VPrO3 [#62] by r2SCAN+rVV10 → mean atomic volume 11.8 Å^3/atom [observed: VPrO3 (Pm-3m): volume 11.77 Å³/atom (diffraction)]
Ga5CuTe8 [#111] by DFT-HSE06 → calculated direct band gap 1.00 eV
ZrBi7Ge8Te20 [#156] by r2SCAN+D4 → volumetric mass density 6.92 g/cc, E_compound − E_competing phases 71 meV atom⁻¹, DOS at EF 0.26 per eV per atom
HfZr5N4 [C2/m], interstitial F by DFT-r2SCAN → F–host binding energy for a single guest atom 3.60 eV, V(host + one F atom) − V(host) 1.9 Å³, change in total magnetic moment of the cell on adding one F atom 0.00 μ_B
Sc2CaSe4 [#227] by DFT-HSE06 → calculated band-gap energy 2.61 eV
åkermanite-type MnBa2Ge2O7(201) by r2SCAN+U → surface energy σ 0.87 J/m^2
Ga8Nb7PO32 [Cm], (021) surface by DFT-r2SCAN → surface energy σ 0.74 J/m^2
AlGaN2(10-10) [#156] by DFT-r2SCAN → surface energy σ 2.12 J/m^2
MoBa16Te7O40 [#2] by r2SCANh → calculated band-gap energy 3.78 eV
Ba3P4 [#43] by DFT-r2SCAN → elastic shear modulus 21 GPa, E-modulus 53 GPa
Al8SbAs7(110) [#216] by DFT-r2SCAN → ionization energy (IE) calculated with a semilocal XC functional 5.38 eV, semilocal EA 4.00 eV
SnGeO4(100) [#65] by r2SCAN+rVV10 → surface energy σ 1.60 J/m^2
Zn3NiTi8 [#123] by DFT-r2SCAN → volumetric mass density 5.63 g/cc, E_compound − E_competing phases 1 meV atom⁻¹, cohesive energy per atom 4.09 eV atom⁻¹, DOS at EF 0.84 per eV per atom
TiAgTlTe3 [#11] by r2SCAN+rVV10 → specific surface energy of the easiest face in its most favourable termination 0.30 J/m^2
yttrium disulfide [#12] by DFT-r2SCAN → elastic shear modulus 33 GPa, E-modulus 86 GPa
TaHf3N [#221] by DFT-r2SCAN → magnetic moment per atom 0.00 μB/atom
V3TaC2(110) [#74] by DFT-r2SCAN → surface energy σ 2.70 J/m^2
BeK2GeTe4 [#121] by r2SCAN+rVV10 → mean atomic volume 30.3 Å^3/atom
Pd5GeSb [#123] by DFT-r2SCAN → elastic shear modulus 49 GPa, E-modulus 133 GPa
Sc5O2 [#12] by DFT (LDA) → elastic shear modulus 42 GPa, E-modulus 111 GPa
Cu3Ti2(110) [#139] by RPBE → RPBE ΔE_ads(*H) -0.79 eV
La3GaO6 [Cmc21] by DFT-HSE06 → calculated direct band gap 5.65 eV, calculated band gap including spin-orbit coupling 5.50 eV, volumetric mass density 6.15 g/cc, E_compound − E_competing phases 2 meV atom⁻¹
Bi3CuLa5 [#193] by DFT-PBEsol → magnetic moment per atom 0.00 μB/atom
GaZr2C MAX phase, F interstitial by revTPSS → F–host binding energy for a single guest atom 3.48 eV, V(host + one F atom) − V(host) 3.4 Å³, change in total magnetic moment of the cell on adding one F atom 0.00 μ_B
Pb3(AsO4)2 [R-3m] by DD-RSH-CAM with spin-orbit coupling → calculated smallest vertical gap relative to the band gap Eg, both from DD-RSH-CAM 0.15 eV
Au4Pd4Hf [#139] by DFT-r2SCAN → elastic shear modulus 53 GPa, E-modulus 143 GPa
MnSr2TeO6 [#14] by DFT-r2SCAN → magnetic moment per atom 0.00 μB/atom
TaInMg2O6 [#146] by DFT-r2SCAN → elastic shear modulus 79 GPa, E-modulus 203 GPa
Ti5CO2N2 [R-3m], (10-110) surface by DFT-r2SCAN (remark: on (1 0 −1 10), next to C and Ti) → energy barrier for H2 dissociation from the molecularly adsorbed state (r²SCAN) 0.43 eV, dissociative adsorption barrier of gas-phase H2 (r2SCAN) 0.23 eV, r2SCAN dissociative adsorption energy of H2 (adjacent fragments) 0.04 eV, ETS(H2 dissociation, r²SCAN) 0.23 eV
Ho2Ba3O6 [#139] by the free ion's multiplets → effective paramagnetic moment μ_eff of the isolated f-electron ion at room temperature 10.5 μ_B
Ba5Rh14B10 [Fmmm], (012) surface by DFT-r2SCAN → surface energy σ 1.10 J/m^2
NiLaSi3 [#107] by DFT-r2SCAN → magnetic moment per atom 0.00 μB/atom